Calculated properties

When Al1 As1 C2 Mn4 [P-6m2] (magnetic ordering: ferromagnetic) is calculated with HSE03, the computed energy band gap is 0.00 eV.
We ran r²SCAN on Hg1 Se3 Te3 Zn5 [P3m1] and found that its computed energy band gap is 0.73 eV.
When Ta5Mn4Ir [P4/mmm] (-1.2% uniaxial strain along [110]) is calculated with HSE06, the computed energy band gap is 0.00 eV.
When r-BS [R-3m] is calculated with r2SCAN+rVV10, the computed energy band gap is 2.23 eV. Measurements on BS (R-3m) find an optical gap of 3.1 eV (rhombohedral (r-BS), powder, absorption onset at 400 nm, p-type, UV-vis absorption).
When Cd6 S2 Se3 Te1 [Cm] (biaxially strained by +1.6% in the (001) plane) is calculated with evGW@r2SCAN, the computed energy band gap is 1.35 eV.
We ran evGW@r2SCAN on O3 Si1 Zn1 [Amm2] and found that its computed energy band gap is 6.67 eV.
When cubic FeBiO3 is calculated with LAK (remark: not the ground state), the computed energy band gap is 0.71 eV.
When Au1 Ga1 Se4 Sn1 [I-4] is calculated with HSE06, the computed energy band gap is 1.36 eV.
We ran HSE06 on Mg4 Sn3 [Immm] (under 0.5 GPa pressure) and found that its computed energy band gap is 0.00 eV.
We ran HSE06+D3(BJ) on Nb1 S1 Se5 Sn2 [P3m1] (under 3 GPa pressure) and found that its computed energy band gap is 0.00 eV.
When C4H5Br3O3 [P-1] (under 6 GPa pressure) is calculated with N12-SX, the computed energy band gap is 4.48 eV.
We ran PBEsol on CaAg2SnSe4 [I-42m] and found that its computed energy band gap is 0.51 eV.
We ran r2SCAN+D3(BJ) on MoS2 [P-6m2] (+3% biaxial strain in the (0001) plane, other dimensions held) and found that its computed energy band gap is 0.56 eV.
When Cd1 Mn1 P1 Sr1 [P4/nmm] is calculated with HSE06, the computed energy band gap is 0.00 eV.
We ran HSE06+D3(BJ) on C4H20Cl6Ir2O6 [P-1] (+1.6% equibiaxial strain in (001), other strain components zero) and found that its computed energy band gap is 3.74 eV.
We ran r2SCAN+rVV10 on Ag1 Al1 Mg1 Se3 [Cc] and found that its computed energy band gap is 1.81 eV.
When Co4 Ga3 Mo1 [P4/mmm] is calculated with WC, the computed energy band gap is 0.00 eV.
When Ag1 Ti1 [Fd-3m] is calculated with PBEsol+DMFT, the computed energy band gap is 0.00 eV.
We ran PBEsol on wolframite-type NiWO4 (↑↑↓↓ spin order) and found that its computed energy band gap is 0.71 eV. As measured, NiWO4 (P2/c) has an optical gap of 3.0 eV (from a Tauc plot that assumes an indirect gap, at room temperature, by optical absorption, on a platelet of compacted powder).
We ran r²SCAN on L21 MnCo2Al (biaxially strained by +1.6% in the (110) plane) and found that its computed energy band gap is 0.00 eV.
When IrAgPtNiAl4 [Pmmm] is calculated with HSE06, the computed energy band gap is 0.00 eV.
When MnB4 [Immm] (spins parallel) is calculated with HSE12s, the computed energy band gap is 0.00 eV.
We ran mBEEF on Cu3 Lu2 Y1 [P4/mmm] (in the unit cell of YLu2Au3) and found that its computed energy band gap is 0.00 eV.
When Hg1 In1 La1 Te3 [Cmcm] is calculated with r2SCANh, the computed energy band gap is 1.13 eV.